Simulation summary

compound, symmetry, case, experimental value, theory, result
Ga3AlN2P2, "P3m1, #156", -, -, GGA-PBEsol, volume per atom 15.5 Å³ per atom
ZrSSe, "P-3m1, #164", -, -, rev-vdW-DF2, volume per atom 23.7 Å³ per atom
MnPtBi, P42/mmc, -, -, MACE-MPA-0 (machine-learned potential), volume per atom 22.1 Å³ per atom
NbTaSi2, Pmm2, -, -, GGA-PBEsol, density of states within about 0.2 eV of the Fermi energy 0.380 states/eV per atom
CdAuSb, "P4/nmm, #129", -, -, vdW-DF-cx, total DOS at the Fermi energy 0.282 states/eV per atom
VNbO4, Cmmm, +1% biaxial strain in the (100) plane, -, GGA-PBE, lattice parameter along the a axis 6.601 Å; unit-cell edge length b 6.799 Å; c-axis lattice parameter 3.031 Å; density 5.074 g/cm3; mean nearest-neighbour (NN) spacing 2.006 Å; shortest center-to-vertex distance in the Nb coordination polyhedron 2.003 Å
Sr2ScBiO6, P4/mmm, -, -, GGA-PBE, lattice parameter along the a axis 4.189 Å; c-axis lattice parameter 8.356 Å; density 5.948 g/cm3; mean nearest-neighbour (NN) spacing 2.220 Å
GaP, "R-3m, #166", -, GaP (F-43m): volume 20.24 Å³/atom (diffraction), GGA-PBEsol, volume per atom 20.2 Å³ per atom
MoSi7C8, "R3m, #160", at 2 GPa, -, GFN1-xTB (tight binding), density of states within about 0.4 eV of the Fermi energy 0.197 states/eV per atom
YInP2, "P4/mmm, #123", -, -, SevenNet-l3i5 (machine-learned potential), G_VRH 28.85 GPa; Hill Young's modulus EH 77.16 GPa; stiffness matrix element C11 124.2 GPa; stiffness matrix element C12 65.64 GPa; stiffness matrix element C13 49.92 GPa; stiffness matrix element C33 131.0 GPa
ZnGeN2, "R3m, #160", at 3 GPa, ZnGeN2 (Pna21) at ambient pressure: volume 11.40 Å³/atom (diffraction), GGA-PBEsol, volume per atom 11.4 Å³ per atom
Sc2O3, "R-3, #148", -, Sc2O3 (Ia-3): formation enthalpy -1906.7 kJ/mol (298 K), r²SCAN, enthalpy of formation -3.78 eV/atom
C49 TiSi2, Cmcm, +1% biaxial strain in the (010) plane, "TiSi2 (Cmcm): a = 3.55, b = 13.49, c = 3.55 Å (film, X-ray diffraction, on the paper's own axes); unstrained TiSi2 (C49, Cmcm): density 3.85 g/cm³ (X-ray)", GGA-PBE, lattice parameter along the a axis 3.582 Å; unit-cell edge length b 13.47 Å; c-axis lattice parameter 3.614 Å; density 3.962 g/cm3; mean nearest-neighbour (NN) spacing 2.523 Å; shortest center-to-vertex distance in the Si coordination polyhedron 2.413 Å
AuBr, -, sheet, -, RPBE, E_vac − E_VBM 5.43 eV
GaAlNAs, "P3m1, #156", -, -, GGA-PBE, enthalpy of formation -0.23 eV/atom
Ru2GeSi, "P2_1, #4", -0.8% uniaxial strain along [001], -, GGA-PBEsol, volume per atom 13.5 Å³ per atom